First-principles data

KLaFe2O5 in P4/mmm by r²SCAN+U => largest local moment 3.70 μB, magnetization 0.00 T, E(lowest non-FM order) − E(FM) -293 meV per magnetic atom
Cs4Cu3O4 in I4/mmm by r²SCAN+rVV10 => largest local moment 0.62 μB, magnetization 0.00 T, E(lowest non-FM order) − E(FM) -19 meV per magnetic atom
Li4MgNi3O8 in R-3m by r²SCANh => largest local moment 0.90 μB, magnetization 0.18 T, E(lowest non-FM order) − E(FM) 1 meV per magnetic atom
Fe4Ni5Ge3 in P4/mmm by DFT (r2SCAN) => largest local moment 2.67 μB, magnetization 0.00 T, absolute spin polarisation at the Fermi level 0.0 %, E(lowest non-FM order) − E(FM) -8 meV per magnetic atom
KMoS2 in P2/c by DFT (r2SCAN) => largest local moment 1.90 μB, magnetization 0.00 T, E(lowest non-FM order) − E(FM) -103 meV per magnetic atom
Mn2PtBe3 in P63/mmc by DFT (r2SCAN) => largest local moment 3.73 μB, magnetization 0.00 T, absolute spin polarisation at the Fermi level 0.0 %, E(lowest non-FM order) − E(FM) -267.6 meV per magnetic atom
RbNiO2 in Pna21 by r²SCAN+U => largest local moment 1.79 μB, magnetization 0.00 T, E(lowest non-FM order) − E(FM) -223 meV per magnetic atom
Rb4Mn3F11 in Cmmm by r²SCAN+U => largest local moment 4.11 μB, magnetization 0.00 T, E(lowest non-FM order) − E(FM) -16 meV per magnetic atom
manganese sulfate in I41/amd by r²SCAN+U => largest local moment 4.41 μB, magnetization 0.00 T, E(lowest non-FM order) − E(FM) -3 meV per magnetic atom; vs measured: MnSO4 (Cmcm): ordered moment 4.8 μB (for Mn, 4.2 K, neutron powder diffraction)
Mn2VO3(PO4) in Cm by r²SCAN+U => largest local moment 4.13 μB, magnetization 0.88 T, E(lowest non-FM order) − E(FM) 2 meV per magnetic atom
potassium tetrafluorocuprate(II) in P21/c by DFT (r2SCAN) (remark: the magnetic order is undecided) => largest local moment 0.75 μB, magnetization 0.10 T, E(lowest non-FM order) − E(FM) 0.0 meV per magnetic atom
manganese niobate in R3 by DFT (PBE) => largest local moment 3.96 μB, magnetization 0.00 T, E(lowest non-FM order) − E(FM) -20 meV per magnetic atom
Co3FeGaSe6 in P63 by DFT (r2SCAN) => largest local moment 3.53 μB, magnetization 0.00 T, E(lowest non-FM order) − E(FM) -199.6 meV per magnetic atom
Zr2Fe14Co3 in R-3m by DFT (PBE) => largest local moment 2.58 μB, magnetization 1.71 T, absolute spin polarisation at the Fermi level 33 %, E(lowest non-FM order) − E(FM) 34 meV per magnetic atom
Nb4Co7Ga2Ge2 in P-421m by DFT (r2SCAN) => largest local moment 1.43 μB, magnetization 0.40 T, absolute spin polarisation at the Fermi level 100 %, E(lowest non-FM order) − E(FM) 42 meV per magnetic atom
LiEuCu2P2 in P-3m1 by DFT (r2SCAN) => largest local moment 6.63 μB, magnetization 0.00 T, absolute spin polarisation at the Fermi level 0.0 %, E(lowest non-FM order) − E(FM) -4 meV per magnetic atom
NiMn(PO4)2 in C2/m by DFT (r2SCAN) => largest local moment 2.52 μB
RbAgNi2F6 in P4/mmm by r²SCAN+U => largest local moment 1.74 μB, magnetization 0.00 T, E(lowest non-FM order) − E(FM) -70.6 meV per magnetic atom
ZrFeH3 in Cmcm by DFT (PBEsol) (remark: the magnetic order is undecided) => largest local moment 0.33 μB, magnetization 0.00 T, absolute spin polarisation at the Fermi level 0.0 %, E(lowest non-FM order) − E(FM) -1 meV per magnetic atom
Ti6O11 in Imm2 by r²SCAN+U => largest local moment 0.60 μB, magnetization 0.00 T, E(lowest non-FM order) − E(FM) -32 meV per magnetic atom
K2NiCoF6 in P4/mmm by r²SCAN+U => largest local moment 2.62 μB, magnetization 0.00 T, E(lowest non-FM order) − E(FM) -62 meV per magnetic atom
Li3MnFe4O8 in P1 by DFT (r2SCAN) => largest local moment 3.68 μB, magnetization 0.00 T, E(lowest non-FM order) − E(FM) -302 meV per magnetic atom
MnTi4N5 in I4/m by DFT (r2SCAN) => largest local moment 3.54 μB, magnetization 0.00 T, absolute spin polarisation at the Fermi level 0.0 %, E(lowest non-FM order) − E(FM) -35 meV per magnetic atom
Mg3Mn5O12 in P1 by DFT (PBE) => largest local moment 3.55 μB, magnetization 0.00 T, E(lowest non-FM order) − E(FM) -78 meV per magnetic atom